trigonal ordered Ge0.25Si0.75C (space group P3m1, #156), substitutional indium impurity at the silicon site (site 2 of 3), 16.7% In doping by PBEsol => unit-cell parameter a 3.147 Å, length of lattice vector c 10.59 Å, average bond length at the dopant site (4 nearest neighbors) 2.168 Å, relative change in volume per atom 5.856 %
orthorhombic BaMg14Ga (space group Amm2, #38) by r2SCAN => unit-cell parameter a 10.34 Å, cell length b 6.383 Å, length of lattice vector c 11.76 Å
monoclinic In4Ga2P3Sb3 (space group C2, #5) by PBEsol => unit-cell parameter a 18.00 Å, cell length b 6.080 Å, length of lattice vector c 6.043 Å, crystal density 5.307 g/cm3, mean nearest-neighbour (NN) spacing 2.509 Å, β (conventional cell) 90.74 deg
rhombohedral ScIn2AlO6 (space group R3, #146), substitutional cadmium impurity at the aluminum site, 1-in-4 replacement by PBE => unit-cell parameter a 5.386 Å, length of lattice vector c 14.38 Å, average bond length at the dopant site (6 nearest neighbors) 2.243 Å, relative change in volume per atom 3.734 %
alpha-quartz GeO2 (space group P3121) by PBE => unit-cell parameter a 5.086 Å, length of lattice vector c 5.787 Å [observed: a = 4.97, c = 5.65 Å (low-quartz structure, hexagonal)]
orthorhombic ordered Sn0.5Ge0.5 (space group Fmmm, #69), substitutional zinc impurity at the germanium site, 10% Zn doping, +3% biaxial strain in the (001) plane by PBE => unit-cell parameter a 5.647 Å, cell length b 6.284 Å, length of lattice vector c 10.96 Å, relative change in volume per atom -1.360 %
orthorhombic Li3Ag2F5 (space group Immm, #71) by PBEsol => unit-cell parameter a 2.873 Å, cell length b 4.398 Å, length of lattice vector c 16.56 Å, crystal density 5.263 g/cm3, mean nearest-neighbour (NN) spacing 2.042 Å, average distance between Ag and its 6 nearest neighbours 2.469 Å
tetragonal RhNiAs (space group P4/nmm, #129) by PBEsol => unit-cell parameter a 3.558 Å, length of lattice vector c 6.112 Å [observed: a = 3.55, c = 6.157 Å (zaccariniite, Cu2Sb type)]
Cu by PBEsol => unit-cell parameter a 3.577 Å [observed: a = 3.615 Å (fcc)]
trigonal ordered Ga0.5Al0.5P0.5As0.5 (space group P3m1, #156), substitutional silicon impurity at the arsenic site, 1-in-9 replacement by r2SCAN => unit-cell parameter a 3.916 Å, length of lattice vector c 6.499 Å, average bond length at the dopant site (4 nearest neighbors) 2.403 Å, relative change in volume per atom 0.027 %
trigonal TaMoS3Se (space group P3m1, #156), substitutional scandium impurity at the tantalum site, 1-in-4 replacement by r²SCAN+D3(BJ) => unit-cell parameter a 3.311 Å, length of lattice vector c 12.39 Å, average bond length at the dopant site (6 nearest neighbors) 2.522 Å, relative change in volume per atom 1.817 %
monoclinic Pd3Pt2NiGe3 (space group Pm, #6) by r2SCAN => unit-cell parameter a 6.482 Å, cell length b 3.583 Å, length of lattice vector c 6.549 Å, crystal density 12.38 g/cm3, mean nearest-neighbour (NN) spacing 2.453 Å, β (conventional cell) 119.6 deg
monoclinic BiSbSeTe2 (space group C2/m, #12) by PBE+D3(BJ) => unit-cell parameter a 19.83 Å, cell length b 4.243 Å, length of lattice vector c 7.358 Å, crystal density 7.189 g/cm3, mean nearest-neighbour (NN) spacing 2.996 Å, β (conventional cell) 97.06 deg
trigonal Mg5ZnO6 (space group P31m, #157), substitutional gallium impurity at the magnesium site (site 2 of 2), 20% Ga doping by PBE => unit-cell parameter a 5.757 Å, length of lattice vector c 5.248 Å, average bond length at the dopant site (4 nearest neighbors) 1.939 Å, relative change in volume per atom 2.949 %
2-MnP4 by PBE => unit-cell parameter a 5.112 Å, cell length b 5.836 Å, length of lattice vector c 5.867 Å [observed: a = 5.861, b = 5.104, c = 5.836 Å (diffraction, on the paper's own axes)]
CeIr2Si2 (space group I4/mmm) by PBEsol => unit-cell parameter a 4.056 Å, length of lattice vector c 10.03 Å, crystal density 11.68 g/cm3, mean nearest-neighbour (NN) spacing 2.547 Å, shortest interatomic distance 2.405 Å [observed: a = 4.088, c = 10.17 Å (diffraction)]
orthorhombic LiSi2N3 (space group Cmc21, #36), substitutional antimony impurity at the silicon site, 1-in-12 replacement by PBE => unit-cell parameter a 9.394 Å, cell length b 5.369 Å, length of lattice vector c 4.893 Å, average bond length at the dopant site (4 nearest neighbors) 2.082 Å, relative change in volume per atom 3.932 %
tetragonal perovskite SrHfO3 by PBEsol => unit-cell parameter a 5.708 Å, length of lattice vector c 8.250 Å
wurtzite AlP (space group P63mc), Sn substituting for Al, 12.5% Sn by LDA => unit-cell parameter a 3.893 Å, length of lattice vector c 6.306 Å, average bond length at the dopant site (4 nearest neighbors) 2.533 Å, relative change in volume per atom 2.993 %
tetragonal CuTi2S4 (space group I41/amd, #141) by PBE => unit-cell parameter a 7.082 Å, length of lattice vector c 10.03 Å
trigonal ordered GaTe0.25Se0.25S0.5 (space group P3m1, #156) by PBE+D3(BJ) => unit-cell parameter a 3.768 Å, length of lattice vector c 15.71 Å, crystal density 4.724 g/cm3, mean nearest-neighbour (NN) spacing 2.444 Å, average distance between Ga and its 4 nearest neighbours 2.461 Å
cubic Nb3Sn (space group Pm-3m, #221) by PBEsol => unit-cell parameter a 4.170 Å, crystal density 9.102 g/cm3, mean nearest-neighbour (NN) spacing 2.949 Å, shortest interatomic distance 2.949 Å [observed: Nb3Sn (Cr3Si type, Pm-3n): density 8.95 g/cm³]
H2NiO2 (space group P-3m1), Fe substituting for Ni, 1 in 9 by rev-vdW-DF2 => unit-cell parameter a 3.156 Å, length of lattice vector c 4.450 Å, average bond length at the dopant site (6 nearest neighbors) 2.106 Å, relative change in volume per atom 0.967 %
Ni by PBE => unit-cell parameter a 3.519 Å, crystal density 8.949 g/cm3, mean nearest-neighbour (NN) spacing 2.488 Å, shortest interatomic distance 2.488 Å [observed: a = 3.52 Å (cubic, 300 K), density 8.9 g/cm³ (fcc, 298 K)]
half-Heusler ScNiSb by r2SCAN => unit-cell parameter a 6.083 Å [observed: a = 6.076 Å (half-Heusler, MgAgAs type, 300 K, powder X-ray diffraction)]
trigonal ordered Ge0.25Si0.75 (space group P3m1, #156), substitutional gallium impurity at the germanium site (site 3 of 3), 1-in-9 replacement by r2SCAN => unit-cell parameter a 3.860 Å, length of lattice vector c 19.24 Å, average bond length at the dopant site (4 nearest neighbors) 2.391 Å, relative change in volume per atom 0.034 %
orthorhombic Ru6Ga5Al (space group Pmmm, #47), substitutional copper impurity at the ruthenium site (next to 8 Ga), 16.7% Cu doping by PBE => unit-cell parameter a 3.065 Å, cell length b 6.051 Å, length of lattice vector c 8.961 Å, average bond length at the dopant site (8 nearest neighbors) 2.699 Å, relative change in volume per atom 0.279 %
rhombohedral ordered Ge0.125Si0.875 (space group R3m, #160), substitutional gallium impurity at the silicon site (site 6 of 7), 1-in-28 replacement by PBE => unit-cell parameter a 3.891 Å, length of lattice vector c 38.26 Å, average bond length at the dopant site (4 nearest neighbors) 2.403 Å, relative change in volume per atom 0.519 %
NbSi2C3 (space group P3m1) by r2SCAN => unit-cell parameter a 3.160 Å, length of lattice vector c 8.076 Å
hcp Co (space group P63/mmc, #194), substitutional silver, 6.25% Ag doping, -1.2% biaxial strain in the (0001) plane by PBEsol => unit-cell parameter a 2.425 Å, length of lattice vector c 4.073 Å, average bond length at the dopant site (12 nearest neighbors) 2.508 Å, relative change in volume per atom 2.157 %
trigonal ordered SnS1.25Se0.75 (space group P3m1, #156), substitutional aluminum impurity at the tin site (site 2 of 4), 1-in-12 replacement by PBE+D3(BJ) => unit-cell parameter a 3.721 Å, length of lattice vector c 23.01 Å, average bond length at the dopant site (6 nearest neighbors) 2.467 Å, relative change in volume per atom -3.111 %
Z phase (NbCrN), substitutional molybdenum impurity at the chromium site, 1-in-8 replacement by PBE => unit-cell parameter a 3.033 Å, length of lattice vector c 7.433 Å, average distance from the dopant site to its nearest neighbor 2.131 Å, relative change in volume per atom 1.463 %